Computed values

At the r²SCAN level, Al5O6(AsO4) in P-1 shows a formation energy of -2.85 eV per atom.
At the r²SCAN level, the (100) surface plane of YPt4Cu6Au2 in Immm, no. 71 shows a work function of 4.58 eV.
At the r2SCAN+rVV10 level, the (21-31) surface plane of KBa4Sr3Bi3Te3 in R3, no. 146 (remark: may be polar) shows a surface energy of 0.66 J/m².
In the lab, Ca2Nb2O7 (P21) shows a formation enthalpy of -3346 kJ/mol (298.15 K). According to r²SCAN, pyrochlore Ca2Nb2O7 has a formation energy of -3.16 eV per atom.
At the r²SCAN level, Ni2Pd4GaSi5 in Pmc2_1, no. 26 shows an energy above competing phases of 34 meV/atom and a states at Fermi level of 0.25 per eV per atom.
According to r²SCAN, a neutral Zn vacancy defect in ZnS in R3m, no. 160 has a change of the net moment by a vacancy of 1.46 μB.
According to r²SCAN, Ir9Zn5GaSi3 in Amm2, no. 38 has a shear modulus of 101 GPa and a Young's modulus of 267 GPa.
At the r²SCAN level, the (11-20) surface plane of SrCu2Al3 in P6/mmm, no. 191 shows a work function of 3.85 eV.
According to r2SCANh, Li2Ta4O11 in R-3c, no. 167 has a volume of 11.9 Å³ per atom.
At the r²SCAN level, HfV2N3 in C2/m, no. 12 shows a net magnetic moment of 0.01 μB per atom.
At the r2SCAN+rVV10 level, RaHfN2 in R-3m, no. 166 shows a net magnetic moment of 0.00 μB per atom.
According to the study of a defect in HSE06 (with r2SCAN's lattice and size correction), F replacing N in InAl3N4 in Pmn2_1, no. 31 has a defect's donor level by HSE06, below the conduction-band bottom of 1.28 eV and a defect's deepest level by HSE06, from the nearer band edge of 1.28 eV.
When BaCl2 (Pnma) is measured, the density is 3.9 g/cm³ (298 K) and the cohesive energy is 312 kcal/mol. At the r2SCAN+rVV10 level, cubic BaCl2 shows a density of 3.57 g/cm³, an energy above competing phases of 15 meV/atom and a cohesive energy of 4.61 eV/atom.
According to r2SCAN+rVV10, Cd8Sb2Te5 in C2/c, no. 15 has a formation energy of -0.35 eV per atom.
At the r²SCAN level, KMn5Ge3 in P4/nmm (remark: the magnetic order is undecided) shows a net magnetic moment of 1.11 μB per atom.
At the r2SCAN+U level, Cr2MoO6 in P321, no. 150 shows a formation energy of -2.13 eV per atom.